First-principles data

Ti-Pt-Zn compound Ti6PtZn (Pm-3, No. 200); r2SCAN meta-GGA; average volume per atom 16.0 Å3/atom
defect chalcopyrite ZnGa2Se4 (I-4); r2SCAN+rVV10; average volume per atom 23.7 Å3/atom
InRb2Ge4As7 (Cm, No. 8); r2SCAN meta-GGA; average volume per atom 30.2 Å3/atom
Cd5Te4S (R3m); r2SCAN+rVV10; average volume per atom 32.6 Å3/atom
Y5GeS4 (I4/m, No. 87); r2SCAN+rVV10; average volume per atom 21.9 Å3/atom
Mo16Ni31Rh (Fmm2); r2SCAN meta-GGA; average volume per atom 12.1 Å3/atom
copper germanide (Cu7Ge3) (C2/m, No. 12); r2SCAN meta-GGA; average volume per atom 12.8 Å3/atom
Nd4As3S (I4/mmm, No. 139); r2SCAN+rVV10; average volume per atom 26.3 Å3/atom
Pd-Sn-Bi compound Pd2SnBi (Pmmn, No. 59); r2SCAN meta-GGA; average volume per atom 21.3 Å3/atom
Tm13In2 (C2/m); r2SCAN meta-GGA; average volume per atom 28.7 Å3/atom
SrIn2O4 (Pnma); r2SCAN+rVV10; average volume per atom 13.2 Å3/atom [lab value: volume = 13.10 Å³/atom (diffraction)]
bismuth titanium niobium oxide (BiTiNbO6) (P1, No. 1); r2SCAN+U; average volume per atom 13.5 Å3/atom
manganese nickel antimonide (Mn3Ni12Sb) (P4/mmm, No. 123); r2SCAN meta-GGA; average volume per atom 11.6 Å3/atom
barium lutetium oxide (Ba3Lu2O6) (I4/mmm, No. 139); r2SCAN meta-GGA; average volume per atom 18.0 Å3/atom
magnesium mercury zinc sulfide (Mg2HgZnS4) (I-42m, No. 121); r2SCAN meta-GGA; average volume per atom 22.6 Å3/atom
langbeinite-type W3Mg2Cs2O12; HSE06 hybrid DFT; average volume per atom 17.4 Å3/atom [lab value: volume = 16.94 Å³/atom (296 K, diffraction)]
tantalum niobium telluride (TaNbTe4) (P1, No. 1); r2SCAN+rVV10; average volume per atom 26.6 Å3/atom
Sc-Zr-Mn-Ni compound ScZrMnNi3 (R3m, No. 160); r2SCAN meta-GGA; average volume per atom 14.2 Å3/atom
Mg2ZnO3 (Immm); r2SCAN meta-GGA; average volume per atom 9.4 Å3/atom
cesium cadmium arsenide (CsCd4As3) (P4/mmm, No. 123); r2SCAN+rVV10; average volume per atom 27.3 Å3/atom [lab value: volume = 27.29 Å³/atom (200 K, diffraction)]
BiSbTe2S (R3m, No. 160); r2SCAN+rVV10; average volume per atom 30.9 Å3/atom
Ga4PbSb2Te (I-42m); r2SCAN+rVV10; average volume per atom 29.6 Å3/atom
Ba2CaO3 (P-3m1); r2SCAN meta-GGA; average volume per atom 18.6 Å3/atom
Mn5Sn7 (I4mm); r2SCAN meta-GGA; average volume per atom 21.2 Å3/atom